First-principles data

Fe3Au3O8 [R32], -3% biaxial strain in the (0001) plane by PBEsol => density of states within about 0.4 eV of the Fermi level 0.584 states/eV per atom, spin polarisation near the Fermi level -58.06 %, largest spin moment on one atom 2.403 μB
α-cristobalite GeO2 [P41212] by SevenNet-l3i5+D3(BJ) (machine-learned potential) => energy relative to the C2/c structure -31.64 meV/atom
TiZr2NbSi4 [Pmm2] by PET-OMat-S (machine-learned potential) => lowest optical phonon at the zone centre (negative if imaginary) 30.77 cm⁻¹
Mn2FePtPd4 [Pmm2] by MACE-MPA-0 (machine-learned potential) (remark: not the ground state) => bulk modulus 154 GPa
ZrMoN₂ [No. 166] by MACE-MPA-0 (machine-learned potential) => shear modulus (Hill average) 69.49 GPa, Young's modulus (Hill average) 189.0 GPa, elastic constant C11 322.7 GPa, elastic constant C12 179.5 GPa, elastic constant C13 188.0 GPa, elastic constant C33 272.6 GPa
Ge₃SiO₈ [No. 10], +1.6% biaxial strain in the (010) plane by GW (G₀W₀@PBE) => calculated band gap 4.1 eV
RbYCr2O6 [P4/mmm], spins ferromagnetic by LDA => calculated band gap 0.0 eV
BaPbZr₂O₆ [No. 121] by r²SCAN => density 7.137 g/cm³, mean distance to the nearest neighbour 2.229 Å, lattice constant a 5.870 Å, lattice constant c 8.413 Å, mean distance from the Pb site to its 8 nearest neighbours 2.803 Å
YIn₂GaN₄ [No. 8] by PBE => lowest optical phonon at the zone centre (negative if imaginary) 85.92 cm⁻¹
LiCu₂P₂ [No. 139] by MACE-MPA-0 (machine-learned potential) => volume 15 Å³/atom; vs observed: volume 14.43 Å³/atom (diffraction)
HfZr₄C₂N₃ [No. 8], -0.8% biaxial strain in the (001) plane by PET-MAD-S 1.6 (machine-learned potential) => volume 12 Å³/atom
SrPbHf₂O₆ [No. 123], on the lattice of SrPbTi2O6 by optB88-vdW (remark: doubtful) => mean electron mass 0.84 m_e